- CsLiCrO₄ (cesium lithium chromate) (space group F4̄3m, #216): PBE+U K_0 35 GPa
- kochkarite (Bi₄PbTe₇): PBE+D3(BJ) direction-averaged hole mass m_h (harmonic mean) 0.069 m_e
- InGaN₂ (indium gallium nitride) (space group P3m1, #156), under biaxial strain of -1% in the (101̄0) plane: PET-OMat-S (machine-learned potential) strain energy E_s 2.497 meV atom⁻¹, mean in-plane normal stress in the tension-positive convention -2.881 GPa
- KCrSe₂ (potassium chromium selenide) (space group R3̄m, #166), under biaxial strain of +1.5% in the (0001) plane: GGA-PBE total magnetic moment per atom 0.8 μB per atom; vs experiment: unstrained KCrSe2 (R-3m): saturation moment per atom = 0.6825 μB (in a saturating field, 2 K, vibrating-sample magnetometry)
- delafossite copper aluminum oxide (space group R3̄m, #166): GGA-PBEsol lowest zone-center optical phonon frequency (negative if imaginary) 151.7 1/cm, orientationally averaged electronic relative permittivity ε_r,∞ 5.652, polarization-averaged long-wavelength refractive index 2.377, n_e − n_o -0.347; vs experiment: electronic permittivity = 3.6 (single crystal, along c, refractive index from interference fringes)
- baddeleyite-type hafnium oxide, biaxially strained by -2.25% in the (001) plane, cell otherwise fixed: rSCAN computed E_g 4.6 eV; vs experiment: unstrained HfO2 (monoclinic, P21/c): band gap = 5.7 eV
- C₂GeSi₂Sn (space group P3m1, #156), biaxially strained by +3.6% in the (0001) plane, cell otherwise fixed: GGA-PBEsol nearest-neighbor distance averaged over all atoms 2.017 Å, shortest Si–neighbor distance in the first coordination shell 1.874 Å, longest Si–X distance (X = first-shell neighbor) 2.162 Å
- H₂NaO₂Rb (space group Pm, #6), -2% uniaxial deformation along [001]: GGA-PBEsol volume per atom 15 Å^3/atom
- In2AlSbAs2 (space group P3m1), +1.6% biaxial strain in the (0001) plane, other dimensions held: PET-OMat-S+D3(BJ) (machine-learned potential) strain energy E_s 5.232 meV atom⁻¹, mean in-plane normal stress in the tension-positive convention 1.770 GPa
- TaNbS2Se2 (space group P-6m2), on the lattice of TaReS2Se2: r²SCAN average DOS within approximately ±0.2 eV of the Fermi level 0.818 states/eV per atom
- D03 Fe3Ga (space group Fm-3m), on the lattice of Fe3Si: r²SCAN lowest zone-center optical phonon frequency (negative if imaginary) 221.6 1/cm
- CuPt-ordered GaInP₂ (space group R3m, #160), under 1.5 GPa pressure: GFN1-xTB (tight binding) volume per atom 24 Å^3/atom